Computed values

## ordered Mg₀.₂₅Zn₀.₇₅Se in I4̄2m, wavelength: 589
HSE06 with independent particles, at long wavelengths results
long-wavelength refractive index (HSE06-IPA): 2.31
long-wavelength birefringence in the independent-particle approximation with HSE06 bands: 0.000

## Mg₂Pd₃In₃ in R3̄m
r2SCAN, from the optical spectrum results
plasma frequency ωp of the free electrons: 6.35 eV

## hexagonal GaTe in P63/mmc
HSE06+D3 results
atomic volume: 28.8 Å³ per atom
experiment: GaTe (C2/m): volume 29.94 Å³/atom (diffraction)

## MgTiF6 in Fm-3m
PBE0 results
atomic volume: 14.2 Å³ per atom

## KSmGeSe₄ in P2₁
r2SCAN results
formation energy: -1.33 eV per atom

## Ag2MgSiTeSe3 in Cm
r2SCAN results
magnetic moment per atom: 0.00 μB per atom

## orthorhombic perovskite ZnGeO₃
r2SCAN with independent particles and HSE06's gap results
V-number: 44.2
polarization anisotropy of the absorption onset: 0.20 eV
IPA optical dielectric constant: 3.93
photovoltaic efficiency limit for an absorber thickness of 500 nm: 0.0 %
α at λ = 589 nm: 0.00 per μm

## Y3Rh4Hg in R-3m
PBEsol results
crystallographic density Dx: 9.94 g/cm^3
energy relative to competing phases: 45 meV/atom
density of states at the Fermi level: 0.31 per eV per atom

## Pd₇Ag in Fm3̄m
r2SCAN results
atomic volume: 15.2 Å³ per atom

## Mg3MnTe4 in P-43m
r2SCAN results
formation energy: -0.94 eV per atom

## CdIn₂Pb₃ in Cmmm
r2SCAN results
B0: 43 GPa

## Y₂S₃ in R3̄c
r2SCAN results
crystallographic density Dx: 3.58 g/cm^3
energy relative to competing phases: 20 meV/atom
atomisation energy per atom: 5.81 eV per atom
experiment: Y2S3 (P21/m): density 3.82 g/cm³, cohesive energy 5.91 eV per atom (heats of formation)

## GaAsO₄ in C222₁
HSE06 with independent particles, at long wavelengths results
long-wavelength birefringence in the independent-particle approximation with HSE06 bands: 0.033
long-wavelength refractive index (HSE06-IPA): 1.62

## HfTaAlC in P6₃mc
anisotropic Eliashberg theory in r2SCAN results
Tc (anisotropic Eliashberg, r2SCAN): 0.0 K

## In₄Se in I4/m
HSE06+D3 results
magnetic moment per atom: 0.00 μB per atom

## (213̄0)-oriented Sc₃IrAl₃Si₂ surface in P6̄2m
PBEsol results
surface energy per unit area: 1.72 J m⁻²